DFT results

ordered Cd0.5Zn0.5Se in P-4m2; PBEsol; lowest optical-branch frequency at the BZ center (negative for an imaginary mode) 52.52 cm-1
CoNi3Si8 in C2/m, +0.5% uniaxial deformation along [010]; PET-MAD-S 1.6 (machine-learned potential); average volume per atom 12.8 Å³ per atom
AgAl in Cmmm; EAM (force field) (remark: doubtful: it relaxed to a cell whose proportions differ from the given one's by over 8%); average volume per atom 17.3 Å³ per atom; vs measured: AgAl (R-3m): volume 17.18 Å³/atom (diffraction)
Cu2ScGaO4 in P-3m1; rSCAN (remark: doubtful); hole effective mass (harmonic mean over directions) 1.296 m_e
C15 yttrium dialuminide; rSCAN; density of states within about 0.2 eV of the Fermi energy 0.528 states/eV per atom
SrTiO3 in P4mm; MACE-MPA-0 (machine-learned potential); relative total energy (Amm2 phase taken as zero) 0.36 meV atom⁻¹
ordered HfS1.75Se0.25 in Pm; PBE (remark: doubtful: it includes the strain energy of another functional's geometry); ΔE_f -1.57 eV/atom
FeCoPdNi in Pmmm; PBE+D2; net spin moment 1.43 μB/atom; vs measured: Fe0.25Co0.25Ni0.25Pd0.25 (alloy, Fm-3m): saturation moment per atom 1.458 μB (50 K, isothermal magnetization curve)